GFN1-xTB (tight binding) gives Ga5NPAs3 (Cm) (at 8 GPa) a volume of 19.0 Å³ per atom.
DFT-PBEsol gives Cs2Rb2TeSe (P21/m) (remark: doubtful: it relaxed to a cell whose proportions differ from the given one's by over 8%) a volume of 48.7 Å³ per atom.
DFT-PBEsol gives MgC4O4 (I41/amd) a volume of 11.3 Å³ per atom.
DFT-r2SCAN predicts that Cu2CaS2 (P-3m1) has a volume of 17.1 Å³ per atom.
MACE-MPA-0 (machine-learned potential) predicts that Ba3SSe2 (P-3m1) (+1% biaxial strain in the (11-20) plane) has a volume of 36.4 Å³ per atom.
SCAN+rVV10 gives Bi2Ti3TaP2 (P3m1) a volume of 18.5 Å³ per atom.
MACE-MPA-0 (machine-learned potential) gives SnZnCa2BaSiO8 (P3) a volume of 14.2 Å³ per atom.
DFT-PBEsol predicts that TaSm6O12 (R-3) has a volume of 14.0 Å³ per atom.
DFT-PBEsol predicts that Al3In4Sb7 (R3m) (R3m order with 29% unlike pairs) has a volume of 32.3 Å³ per atom.
DFT-r2SCAN predicts that Sr2W3O8 (C2/m) has a volume of 13.4 Å³ per atom.
MACE-MPA-0 (machine-learned potential) predicts that CuBaSO (Pmmm) (+0.75% uniaxial strain along [001]) has a volume of 20.7 Å³ per atom.
PET-OMat-S (machine-learned potential) predicts that Co3FeB4 (Pm) (-1.5% uniaxial strain along [010]) has a volume of 7.8 Å³ per atom.
DFT-r2SCAN gives VTaHf2Ge2 (Immm) a volume of 17.2 Å³ per atom.
DFT-r2SCAN predicts that HgCd6Te7 (I-4m2) has a volume of 35.4 Å³ per atom.
WC gives NiAs-type BaO (-0.8% biaxial strain in the (11-20) plane) a volume of 20.1 Å³ per atom.
DFT-r2SCAN gives ordered Ba0.8Sr0.2O (I4/m) a volume of 20.5 Å³ per atom.
PET-OMat-S (machine-learned potential) gives SnNi6Sr2 (C2/m) a volume of 17.1 Å³ per atom.
PET-MAD-S 1.6+D3(BJ) (machine-learned potential) gives C7H5IO2 (P21) a volume of 11.7 Å³ per atom. Experiment gives it a volume of 11.98 Å³/atom (153 K, diffraction).
DFT-r2SCAN gives Ta3NbAl12 (Im-3m) a volume of 15.6 Å³ per atom.
DFT-r2SCAN predicts that Zn2Sb2O7 (C2/m) has a volume of 14.3 Å³ per atom.
PET-OMat-S (machine-learned potential) gives SnPb2SeTe2 (Immm) a volume of 32.9 Å³ per atom.
PET-MAD-S 1.6 (machine-learned potential) predicts that Pb4SSe2Te (Cccm) has a volume of 30.3 Å³ per atom.
PET-OMat-S (machine-learned potential) gives TiRuCoAl (Pmmm) a volume of 13.2 Å³ per atom.
DFT-PBEsol predicts that ordered TiSi0.5Ge0.5 (Pmmm) has a volume of 14.9 Å³ per atom.